Li2CdSnBr6 (space group R3), -0.75% biaxial strain in the (10-10) plane | r2SCAN (remark: without LO-TO splitting) | highest-frequency Γ mode without LO–TO splitting 233 1/cm
hexagonal Al1 N1 Ti2 (space group P6₃/mmc, no. 194), +0.5% equibiaxial strain in (0001) | r2SCAN (remark: without LO-TO splitting) | highest-frequency Γ mode without LO–TO splitting 594 1/cm
orthorhombic Ir1 Si1 Y2 (space group Amm2, no. 38), uniaxially strained by +2% along [001] | PET-OMat-S (machine-learned potential) (remark: without LO-TO splitting) | highest-frequency Γ mode without LO–TO splitting 312 1/cm
orthorhombic Au4 Cs2 K1 Rb1 Se4 (space group Imm2, no. 44), uniaxially strained by +1% along [100] | r2SCAN (remark: without LO-TO splitting) | highest-frequency Γ mode without LO–TO splitting 230 1/cm
ZrSe2 (space group R-3m) | BEEF-vdW (remark: without LO-TO splitting) | highest-frequency Γ mode without LO–TO splitting 239 1/cm
monoclinic Ag2 Se1 Te2 (space group C2/m, no. 12), [100]–[010] shear strain: +3.6% | HISS (remark: without LO-TO splitting) | highest-frequency Γ mode without LO–TO splitting 216 1/cm
trigonal Cd2 Ra1 Sb2 (space group P3̄m1, no. 164), pressure: 4 GPa | HSE06 (remark: without LO-TO splitting) | highest-frequency Γ mode without LO–TO splitting 153 1/cm
orthorhombic Cu1 Pd3 (space group Pmmm, no. 47) | PET-OMAD-S (machine-learned potential) (remark: without LO-TO splitting) | highest-frequency Γ mode without LO–TO splitting 227 1/cm
rhombohedral F6 Fe1 Rb1 (space group R3̄m, no. 166), same cell size and shape as RbRuF₆ | MACE-MPA-0 (machine-learned potential) (remark: without LO-TO splitting) | highest-frequency Γ mode without LO–TO splitting 509 1/cm
K2CdSnS4 (space group I-42m), +1.5% biaxial strain in the (110) plane | r2SCAN (remark: without LO-TO splitting) | highest-frequency Γ mode without LO–TO splitting 351 1/cm
cubic F6 Hf1 V1 (space group Fm3̄m, no. 225), same cell size and shape as HfNbF₆ | r2SCAN (remark: without LO-TO splitting) | highest-frequency Γ mode without LO–TO splitting 603 1/cm
rhombohedral graphite (C) (space group R-3m), at 1 GPa | r²SCAN+rVV10 (remark: without LO-TO splitting) | highest-frequency Γ mode without LO–TO splitting 1597 1/cm [experimental value: C (diamond, Fd-3m) at ambient pressure: highest zone-centre phonon = 1332 cm⁻¹ (single crystal, T2g, Raman)]
tetragonal Al4 As2 N1 Sb1 (space group I4̄2m, no. 121), pressure: 0.5 GPa | PET-OMAD-S+D3(BJ) (machine-learned potential) (remark: without LO-TO splitting) | highest-frequency Γ mode without LO–TO splitting 614 1/cm
tetragonal Ba1 Bi1 F1 Mg1 (space group P4/nmm, no. 129), -2% equibiaxial strain in (001) | PBEsol (remark: without LO-TO splitting) | highest-frequency Γ mode without LO–TO splitting 275 1/cm
orthorhombic InSb (indium antimonide) (space group Cmcm, no. 63), +3.6% biaxial strain in (010), no Poisson relaxation | SevenNet-0 (machine-learned potential) (remark: doubtful; without LO-TO splitting) | highest-frequency Γ mode without LO–TO splitting 131 1/cm [experimental value: unstrained InSb (zinc blende, F-43m): highest zone-centre phonon = 180 cm⁻¹ (Raman spectroscopy)]
AgBi3S6 (space group P-1), +1.6% uniaxial strain along [010] | PET-OMat-S (machine-learned potential) (remark: without LO-TO splitting) | highest-frequency Γ mode without LO–TO splitting 298 1/cm